Calculated properties

Crystal & Space group & System & Method & Net magnetic moment [μB/atom] & experiment \\
\hline
Bi1 Mn1 O3 & P4mm, no. 99 & - & rev-vdW-DF2 & 0.8 & Bi1 Mn1 O3 (monoclinic distorted perovskite, C2/c): saturation moment per atom = 0.72 μB (ceramic, 5 K, magnetometry) \\
Au2 Gd1 Sr2 & Pnnm, no. 58 & - & PBE+U & 0.0 & - \\
Co2 Fe3 Pd1 & P$\bar{3}$m1, no. 164 & - & PBEsol & 2.0 & - \\
BaSrV2S6 & P-6m2 & - & HSE06 & 0.2 & - \\
B8 Mn1 W1 & P2/m, no. 10 & - & LDA & 0.0 & - \\
Co3 Fe1 Mn1 Pd3 & P4mm, no. 99 & - & PBE & 1.6 & - \\
Hf1 O8 Ti2 V1 & Cmmm, no. 65 & - & PBE & 0.1 & - \\
Cr3 Pb1 & Pm$\bar{3}$n, no. 223 & same cell size and shape as Cr$_3$Ga & PBEsol & 0.0 & - \\
GdNiSb & F-43m & - & r2SCAN & 2.3 & - \\
Al3 Co4 Ti1 & Im$\bar{3}$m, no. 229 & same cell size and shape as Co$_4$Al$_3$Fe & PBE & 0.0 & - \\
Ag1 Li1 Mn2 O4 & P2/m, no. 10 & AFM, alternating (100) planes & PBE & 0.0 & - \\
Au1 Cr4 In1 S8 & F$\bar{4}$3m, no. 216 & - & LDA & 0.8 & - \\
Ca3 Cr1 F1 O4 & I4/mcm, no. 140 & - & r2SCAN & 0.0 & - \\
B35 FeGe & - & - & LDA & 0.6 & FeGe (P213): net moment = 0.5 μB/atom (on a bulk sample) \\
Co1 Rh1 & R$\bar{3}$m, no. 166 & under uniaxial strain of +1% in the [1$\bar{1}$00] direction & PBEsol & 1.0 & - \\
Gd1 La1 O2 Se1 & P3m1, no. 156 & - & LDA & 1.4 & - \\